Within GGA-PBE, orthorhombic In3AsSb2 (space group Imm2) is found to have a formation energy of -0.2 eV per atom. Within GGA-PBEsol, monoclinic ordered Sn0.25Si0.75O2 (space group C2) (+1.5% uniaxial strain along [010]) is found to have a longest distance from O to its first shell of neighbours of 1.635 Å and a mean transverse strain of -0.023 %. tetragonal SnZrSr2O6 (space group P4/mbm) was studied in GGA-PBE, where its energy relative to the I4/m order equals 8.973 meV/atom. Within PBE+D3(BJ), trigonal ZrPbN2 (space group P3m1) is found to have a lowest optical phonon at the zone centre (negative if imaginary) of 57.10 cm⁻¹. Within rev-vdW-DF2, CdSnO2 (space group P4mm) is found to have a formation energy of -1.1 eV per atom. monoclinic ordered Ge0.25Si0.75O2 (space group C2/m) was studied in GGA-PBEsol, where its transverse speed of sound in a polycrystal equals 6.240 km/s and its elastic Debye temperature equals 1019 K. Within GGA-PBEsol, a two-dimensional (2D) nanosheet of WTe2 (+0.75% biaxial strain in its plane) is found to have a density of states within about 0.2 eV of the Fermi level of 0.161 states/eV per atom, an energy relative to the unstrained cell of 1.561 meV/atom and a mean in-plane stress, positive in tension of 1.021 N/m. Within GGA-PBE, orthorhombic TiSrO3 (space group Amm2) (+2% biaxial strain in the (010) plane, other dimensions held) is found to have an energy relative to the unstrained cell of 9.056 meV/atom and a mean in-plane stress, positive in tension of 5.808 GPa. Within rev-vdW-DF2, tetragonal ScCsCl4 (space group P42/nmc) (+2% biaxial strain in the (001) plane) is found to have a calculated smallest direct gap of 4.585 eV. cubic NbAg3S4 (space group P-43m) was studied in AM05+U, where its calculated smallest direct gap equals 1.975 eV. Within rSCAN, tetragonal SnZrBa2O6 (space group P4/mmm) (+0.5% biaxial strain in the (001) plane) is found to have a hole mass (harmonic mean over directions) of 1.248 m_e. Within GGA-PBE, KPd2As2 (space group P4/mmm) is found to have a density of 6.342 g/cm³, a mean distance to the nearest neighbour of 2.740 Å, a lattice constant a of 4.362 Å, a lattice constant c of 5.529 Å and a mean distance from the K site to its 16 nearest neighbours of 3.452 Å. Pb3Si3C4Ge2 (space group P3m1) was studied in rev-vdW-DF2, where its volume equals 18 Å³ per atom. tetragonal CrRb3Br6 (space group I4/mmm) (at 4 GPa) was studied in GGA-PBEsol, where its change in volume equals -15.39 %. Within GGA-PBEsol, HfMoC2 (space group R-3m) is found to have a volume of 11 Å³ per atom. Within PBE+D3(BJ), trigonal SnSeTe (space group P-3m1) is found to have a density of states within about 0.2 eV of the Fermi level of 0.456 states/eV per atom. NaAgSc2S4 (space group C2/m) (at 1 GPa) was studied in GGA-PBE, where its calculated band gap equals 1.3 eV. Within RPBE, rhombohedral ordered Na0.5Li0.5SbF6 (space group R-3m) (-0.8% biaxial strain in the (10-10) plane) is found to have a calculated smallest direct gap of 4.008 eV. Within PW91, trigonal Au3CuSn4 (space group P-3m1) (-1% biaxial strain in the (0001) plane) (remark: doubtful: it includes the strain energy of another functional's geometry) is found to have an energy relative to the unstrained cell of 2.788 meV/atom. Within GGA-PBEsol, MnFeP2 (space group Pmn21) (+4.5% shear strain between [001] and [100]) is found to have a mean distance to the nearest neighbour of 2.222 Å, a shortest distance from Mn to its first shell of neighbours of 2.221 Å and a longest distance from Mn to its first shell of neighbours of 2.324 Å. Within optB88-vdW, Pb2TiHfO6 (space group Pmm2) (-3% biaxial strain in the (001) plane) (remark: doubtful) is found to have a hole mass (harmonic mean over directions) of 0.503 m_e. Within Stillinger-Weber (force field), orthorhombic ordered ZnSe0.5Te0.5 (space group Pmn21) is found to have a volume of 26 Å³ per atom. Within r2SCAN meta-GGA, cubic YCs3Br6 (space group Fm-3m) (at 1.5 GPa) is found to have a volume of 43 Å³ per atom. monoclinic AlZnEuP2 (space group P21/m) (+2.25% uniaxial strain along [010], other dimensions held) was studied in SevenNet-0 (machine-learned potential), where its energy relative to the unstrained cell equals 3.426 meV/atom and its uniaxial stress, positive in tension equals 2.372 GPa. Within rVV10, tetragonal CuGeO2 (space group P4/nmm) (on the lattice of SnGeO2) is found to have a density of states within about 0.2 eV of the Fermi level of 0.254 states/eV per atom. Within GGA-PBE, Ti3IrSi4 (space group Pm) (-0.5% biaxial strain in the (001) plane) is found to have a density of states within about 0.2 eV of the Fermi level of 0.563 states/eV per atom, an energy relative to the unstrained cell of 0.542 meV/atom and a mean in-plane stress, positive in tension of -1.161 GPa. Within r2SCAN meta-GGA, tetragonal Al7Cu2Ru5 (space group P4/mmm) (+2.4% biaxial strain in the (001) plane) is found to have a volume of 14 Å³ per atom. cubic TiS2 (space group Fm-3m) was studied in PET-OMat-S (machine-learned potential), where its volume equals 18 Å³ per atom. Measurements on TiS2 (C2/m) find a volume of 39.12 Å³/atom (diffraction). Within DFT-LDA, 1T-PtS2 (on the lattice of PtSe2) is found to have a lowest optical phonon at the zone centre (negative if imaginary) of 256.0 cm⁻¹. rhombohedral AlY2Sc2N5 (space group R3m) (at 15 GPa) was studied in PET-OMat-S+D3(BJ) (machine-learned potential), where its volume equals 11 Å³ per atom. Within HSE06@PBE, trigonal ordered SnPtS3.5Se0.5 (space group P3m1) (-2.25% biaxial strain in the (0001) plane, other dimensions held) (remark: doubtful: the step to a band edge, which was taken from another method's bands, may not hold here) is found to have a calculated smallest direct gap of 1.995 eV. CrH2 (space group Fm-3m) was studied in GGA-PBE (remark: not the ground state), where its volume equals 6 Å³ per atom.